Calculated properties

MACE-MPA-0 (machine-learned potential) gives CuScHf in P4/nmm an E_f of -0.16 eV atom⁻¹. r2SCAN gives ordered Ga0.2Al0.8N in I4/m a lattice parameter a of 6.446 Å, a lattice parameter c of 4.073 Å, a density of 4.861 g/cm3, an average distance from each atom to its closest neighbor of 2.010 Å, a minimum distance from Ga to its nearest neighbors of 2.037 Å and a longest Ga bond length in the first coordination shell of 2.081 Å. r2SCAN gives ordered Ta2Ge0.5Si0.5 in I422 an E_f of -0.46 eV atom⁻¹. HSE06 gives ordered InP0.25Sb0.75 in R3m a wavenumber of the lowest-lying optical phonon at the Brillouin zone centre (negative if imaginary) of 31.25 cm^-1. r2SCAN gives In3B2P2As3 in R3m a volume per atom of 21.4 Å³ per atom. r2SCAN predicts that Ti2CaSrN4 in P4mm has a calculated band gap Eg of 1.17 eV. HSE06 gives BiAlCd2O6 in R3 a calculated lowest direct band-gap energy E_dir of 2.385 eV. PET-MAD-S 1.6 (machine-learned potential) predicts that ZnInF6 in R-3 (+3.6% shear strain between [0001] and [1-100]) has a strain energy of 2.059 meV/atom and a tangential stress of 1.362 GPa. PBEsol on HSE06 bands + SOC gives ScLiC in F-43m (under uniaxial strain of -2% in the [111] direction) an electron mobility (directional average, 300 K) of 261.1 cm²/(V s), an electron mobility parallel to the applied stress at 300 K of 243.9 cm²/(V s), a mean electron mobility transverse to the applied stress at 300 K of 269.6 cm²/(V s), a one-third of the trace of the hole mobility tensor at 300 K of 68.91 cm²/(V s), a hole mobility parallel to the applied stress at 300 K of 110.7 cm²/(V s) and a μp (⊥ stress, avg., 300 K) of 47.99 cm²/(V s). PBEsol gives A15 Nb3Si in Pm-3n an E_f of -0.42 eV atom⁻¹. PBEsol predicts that Sr2AlNbO6 (strontium aluminum niobate) in I4/m has a static dielectric constant of 27.1. In the lab, SrAl0.5Nb0.5O3 (alloy, Fm-3m) shows a static permittivity of 19 (ceramic, microwave frequency, sintered at 1550 C in O2). PBEsol gives PbCoTi2 in F-43m a density of 9.374 g/cm3, an average distance from each atom to its closest neighbor of 2.751 Å, a lattice parameter a of 6.353 Å and an average Pb-site bond length (8 nearest neighbors) of 2.751 Å. HSE06 gives ordered Sc0.75Al0.25N in Pm-3m (under uniaxial strain of -1.5% in the [001] direction) a calculated band gap Eg of 1.38 eV. r2SCAN predicts that In5NP4 in R3m (under uniaxial strain of -3% in the [0001] direction) has a strain energy of 8.227 meV/atom and a uniaxial stress σ (positive in tension) of -3.659 GPa. HSE06 gives ZnLiSO4F in C2/c a calculated band gap Eg of 6.58 eV. r2SCAN predicts that NiMo in P4/mmm has a volume per atom of 12.9 Å³ per atom. PBEsol predicts that BaPd2Zn in R-3m has an E_f of -0.54 eV atom⁻¹. HSE06 gives V3Ta2C2N3 in P3m1 a calculated band gap Eg of 0.00 eV. PET-MAD-S 1.6 (machine-learned potential) predicts that AlNb2TiC2 in P6_3/mmc has an E_f of -0.80 eV atom⁻¹. r2SCAN gives IrNaF6 in R-3m (remark: without LO-TO splitting) a highest Γ-point phonon frequency of 670 cm^-1. r2SCAN predicts that TlMgNaF4 in I4mm has an E_f of -2.98 eV atom⁻¹. r2SCAN predicts that GaNi2V in P4/mmm has an in-plane ρ0 × λ (⊥ c) of 6.574 10⁻¹⁶ Ω m² and an out-of-plane (c-axis) ρλ product of 7.718 10⁻¹⁶ Ω m². PBEsol gives chalcopyrite SnMgP2 an E_f of -0.29 eV atom⁻¹. Stillinger-Weber (force field) gives ZnCd3S3Te in P3m1 a volume per atom of 25.4 Å³ per atom. PET-OMAD-S (machine-learned potential) predicts that ordered CaSe0.5Te0.5 in P-6m2 has a volume per atom of 34.9 Å³ per atom. HSE06 gives MgSrNI in P-6m2 a calculated band gap Eg of 2.31 eV. HSE06 gives AlRuSr2O6 in Fm-3m (remark: not the ground state) a calculated band gap Eg of 1.83 eV. HISS gives Ca2Co4Si2GeSb in Amm2 a calculated band gap Eg of 0.00 eV. GAM predicts that Hg3SSe2 in Cc has an E_f of -0.03 eV atom⁻¹. r2SCAN+D3(BJ) gives Li2CS3 in P2_1/m a volume per atom of 19.2 Å³ per atom. PBEsol predicts that β-Ge3N4 in P63/m (remark: without LO-TO splitting) has a highest Γ-point phonon frequency of 890 cm^-1. When Ge3N4 (Fd-3m) is measured, the highest zone-centre phonon is 856 cm⁻¹ (powder, Raman spectroscopy). GAM gives AgPdZr4 in P4/mmm a volume per atom of 21.4 Å³ per atom.